Calculated properties

[r2SCAN+U] orthorhombic KCr2F6 (P2_12_12_1, No. 19): maximum local magnetic moment = 3.05 μB, magnetization = 0.00 T, energy change from FM to the most stable non-FM ordering = -2 meV per magnetic atom
[r²SCAN] Mn2Fe2PdZn (Cm): maximum local magnetic moment = 3.69 μB, magnetization = 0.00 T, spin polarization ratio at the Fermi energy (absolute value) = 0.0 %, energy change from FM to the most stable non-FM ordering = -59 meV per magnetic atom
[r2SCANh] cubic Cs2NaMoF6 (Fm-3m, No. 225): maximum local magnetic moment = 1.73 μB, magnetization = 0.00 T, energy change from FM to the most stable non-FM ordering = 0.0 meV per magnetic atom
[r²SCAN] orthorhombic Y6CoTe2 (Amm2, No. 38): maximum local magnetic moment = 1.31 μB, magnetization = 0.00 T, spin polarization ratio at the Fermi energy (absolute value) = 0.0 %, energy change from FM to the most stable non-FM ordering = -17 meV per magnetic atom
[r2SCAN+rVV10] monoclinic RbTaReO6 (Cm, No. 8): maximum local magnetic moment = 0.53 μB, magnetization = 0.09 T
[r²SCAN] tetragonal Ba2FeMoO6 (I4/mmm, No. 139): maximum local magnetic moment = 3.66 μB, magnetization = 0.00 T, spin polarization ratio at the Fermi energy (absolute value) = 0.0 %, energy change from FM to the most stable non-FM ordering = -12 meV per magnetic atom [experiment: Ba2FeMoO6 (Fm-3m): ordered moment = 4.1 μB (for Fe, 10 K, neutron powder diffraction); Ba2FeMoO6 (double perovskite, Fm-3m): saturation moment per atom = 0.3 μB (polycrystal, high-field value, low temperature, SQUID magnetometry)]
[r2SCAN+U] triclinic PdCrF6 (P-1, No. 2): maximum local magnetic moment = 2.29 μB, magnetization = 0.00 T
[r²SCAN] tetragonal Ti3Co4Rh2Sn3 (I4/mmm, No. 139): maximum local magnetic moment = 1.41 μB, magnetization = 0.40 T, spin polarization ratio at the Fermi energy (absolute value) = 91 %, energy change from FM to the most stable non-FM ordering = 16 meV per magnetic atom
[r2SCAN+U+rVV10] Ca2MnO2(OH)3 (P-1): maximum local magnetic moment = 3.29 μB, magnetization = 0.00 T, energy change from FM to the most stable non-FM ordering = -43 meV per magnetic atom
[r²SCAN] orthorhombic AgCr2Se3Cl (Ima2, No. 46): maximum local magnetic moment = 3.01 μB, magnetization = 0.46 T, energy change from FM to the most stable non-FM ordering = 36 meV per magnetic atom
[r2SCAN+U+rVV10] orthorhombic FeBr2 (Pnnm, No. 58): maximum local magnetic moment = 3.63 μB, magnetization = 0.00 T, energy change from FM to the most stable non-FM ordering = -26.7 meV per magnetic atom [experiment: FeBr2 (P-3m1): ordered moment = 3.9 μB (for Fe), saturation moment per atom = 1.416 μB (in a saturating field, 4.2 K, magnetization above the metamagnetic transition at 3.15 T)]
[GGA-PBE] tetragonal MnCr2O6 (P4_2/mnm, No. 136): maximum local magnetic moment = 2.15 μB, magnetization = 0.14 T, spin polarization ratio at the Fermi energy (absolute value) = 100 %, energy change from FM to the most stable non-FM ordering = -6 meV per magnetic atom
[r2SCAN+rVV10] orthorhombic LiV2F7 (Immm, No. 71) (remark: the magnetic order is undecided): maximum local magnetic moment = 1.56 μB, magnetization = 0.46 T, energy change from FM to the most stable non-FM ordering = 1 meV per magnetic atom
[r²SCAN] tetragonal GdRu4Si4 (P4/nmm, No. 129): maximum local magnetic moment = 7.06 μB, magnetization = 0.62 T, spin polarization ratio at the Fermi energy (absolute value) = 2 %, energy change from FM to the most stable non-FM ordering = 0.0 meV per magnetic atom
[r2SCAN+U] monoclinic LiMn5O10 (Cm, No. 8): maximum local magnetic moment = 3.22 μB, magnetization = 0.99 T, energy change from FM to the most stable non-FM ordering = 2.4 meV per magnetic atom
[r²SCAN] TlCrICl2 (P4mm): maximum local magnetic moment = 3.54 μB, magnetization = 0.33 T, spin polarization ratio at the Fermi energy (absolute value) = 100 %, energy change from FM to the most stable non-FM ordering = 65.7 meV per magnetic atom